Computed values

compound  space group  case  functional  calculated band gap [eV]  measured
SnIBr2  C2/m  -2% biaxial strain in the (001) plane  HSE06+D3  2.91  -
AuGaTe2  I-42d  -  HSE  0.22  -
KLaAs  Imm2  -  LDA  0.00  -
Ba2NbSnO6  P4/mmm  -  r²SCAN  0.00  -
Co5CuAl4  P4/mmm  -  PBEsol+SOC  0.00  -
moschelite (dimercury diiodide)  -  at 0.5 GPa  M06-SX  2.43  HgI (I4/mmm): band gap = 2.37 eV (at 300 K, by optical absorption, on a single crystal)
CdHfN2  I4_1/amd  on the lattice of ZnHfN2  HSE  1.82  -
Rb2Ag2ZrSe4  C222  at 1 GPa  HSE  2.58  -
C10H12O8  P-1  at 2 GPa  r2SCAN50  7.70  -
alpha-perfluoromethane  C2/c  at 4 GPa  r2SCAN+D4  11.11  -
mercuric molybdate (HgMoO4)  C2/c  -  r²SCAN  2.46  -
Cd2HgSe3  I4/mmm  -  HSE  0.00  -